DFT results

We ran PBEsol on the (100) surface of Na3CrO4 (space group I-42m) (12.5 Å film) and found that its mean density of states in a window of roughly ±0.2 eV centred on EF is 0.580 states/eV per atom, its spin polarization near the Fermi level is 99.14 % and its maximum local spin moment is 1.060 μB.
We ran r2SCAN on Ti replacing Sc (TiSc) in Mg9LaSc2 (space group C2/m) (substituted fraction x = 1/6) and found that its lattice parameter a is 10.26 angstrom, its lattice parameter b is 5.932 angstrom, its c is 10.27 angstrom, its average nearest-neighbor distance at the 15-coordinate dopant site is 3.427 angstrom and its ΔV/V (per-atom volumes) is -0.765 %.
When the (100) face of SrYSb (space group I4/mmm) (9.5 Å slab) is calculated with PBEsol, the surface energy σ is 0.79 J m⁻².
When InAl2AsSb2 (space group Imm2) is calculated with WC, the formation energy from the elements is -0.20 eV per atom.
We ran rVV10 on neutral S on the Se site (SSe) (site 5 of 5) in ordered HfS0.6SeTe0.4 (space group P3m1) (45-atom supercell, elemental reference states) and found that its formation enthalpy is -0.59 eV.
When the (100) face of V2Mo5 (space group C2/m) (9.6 Å slab) is calculated with MACE-MPA-0 (machine-learned potential), the surface energy σ is 3.29 J m⁻².
When Zn2HfO4 (space group Pbam) is calculated with TASK, the hole effective mass (harmonic mean over directions) is 1.503 m_e.
When beta-RbCuC2 is calculated with PBEsol, the cell volume per atom is 24.2 Å3/atom. Experimentally, it has a volume of 24.47 Å³/atom (diffraction).